Simulation summary

NbMo intermetallic (Pm-3m) / optB88-vdW (remark: without LO-TO splitting) / top zone-centre optical mode 245 cm⁻¹
BiSbOS2 (P4/nmm) / BEEF-vdW (remark: without LO-TO splitting) / top zone-centre optical mode 462 cm⁻¹
Cd4BeS5 (cadmium beryllium sulfide) (R3m) / PET-MAD-S 1.6 (machine-learned potential) (remark: without LO-TO splitting) / top zone-centre optical mode 629 cm⁻¹
InHf3Bi5 intermetallic (P6/mmm) / PET-OMat-S (machine-learned potential) (remark: without LO-TO splitting) / top zone-centre optical mode 150 cm⁻¹
MgPb4S3Se2 (I4/mmm) / PBEsol (remark: without LO-TO splitting) / top zone-centre optical mode 316 cm⁻¹
silver perrhenate (I41cd) / MACE-MPA-0+D3(BJ) (machine-learned potential) (remark: without LO-TO splitting) / top zone-centre optical mode 934 cm⁻¹ [experiment: AgReO4 (I41/a): highest zone-centre phonon = 943 cm⁻¹ (powder, Raman)]
Li3ErBi2 intermetallic (P-3m1) / SevenNet-0 (machine-learned potential) (remark: without LO-TO splitting) / top zone-centre optical mode 304 cm⁻¹
In3B2Sb5 (C2/m) / PET-MAD-S 1.6 (machine-learned potential) (remark: without LO-TO splitting) / top zone-centre optical mode 446 cm⁻¹
SrEuAu4Sn4 intermetallic (P4mm) / PET-OMat-S (machine-learned potential) (remark: without LO-TO splitting) / top zone-centre optical mode 175 cm⁻¹
Co6PdPt3Ni4 intermetallic (P1) / PET-OMat-S (machine-learned potential) (remark: without LO-TO splitting) / top zone-centre optical mode 253 cm⁻¹
Mg3Al2S6 (magnesium aluminum sulfide) (R3) / PET-OMAD-S (machine-learned potential) (remark: without LO-TO splitting) / top zone-centre optical mode 421 cm⁻¹
hcp Co (P63/mmc) / PBEsol (remark: without LO-TO splitting) / top zone-centre optical mode 268 cm⁻¹
YScGe2O7 (C2) / MACE-MPA-0+D3(BJ) (machine-learned potential) (remark: without LO-TO splitting) / top zone-centre optical mode 836 cm⁻¹
Na2ScH5 (sodium scandium hydride) (P4/mmm) / PET-OMAD-S (machine-learned potential) (remark: without LO-TO splitting) / top zone-centre optical mode 1878 cm⁻¹
Zr3HfAl2C2 (P-3m1) / SevenNet-l3i5 (machine-learned potential) (remark: without LO-TO splitting) / top zone-centre optical mode 515 cm⁻¹
BGa3Al3Sb7 (R3m) / PET-OMat-S+D3(BJ) (machine-learned potential) (remark: without LO-TO splitting) / top zone-centre optical mode 528 cm⁻¹
Pb5ZnSe3Te3 (P3m1) / MACE-MPA-0 (machine-learned potential) (remark: without LO-TO splitting) / top zone-centre optical mode 156 cm⁻¹
ScTiNi intermetallic (Pnma) / PBEsol (remark: without LO-TO splitting) / top zone-centre optical mode 275 cm⁻¹
ZrGaZn2 (I4/mmm) / PET-OMAD-S (machine-learned potential) (remark: without LO-TO splitting) / top zone-centre optical mode 229 cm⁻¹
SrSnSe2 (strontium tin selenide) (Cm) / PBEsol (remark: without LO-TO splitting) / top zone-centre optical mode 167 cm⁻¹
Sr2Rh2Pt (Immm) / PET-OMat-S (machine-learned potential) (remark: without LO-TO splitting) / top zone-centre optical mode 232 cm⁻¹
Mo2GaSi (molybdenum gallium silicide) (P63/mmc) / PET-OMAD-S (machine-learned potential) (remark: without LO-TO splitting) / top zone-centre optical mode 452 cm⁻¹
LiHg2AlSe4 (lithium mercury aluminum selenide) (I-42m) / PET-OMat-S (machine-learned potential) (remark: without LO-TO splitting) / top zone-centre optical mode 336 cm⁻¹
zinc cyanamide (I-42d) / PBEsol (remark: without LO-TO splitting) / top zone-centre optical mode 2116 cm⁻¹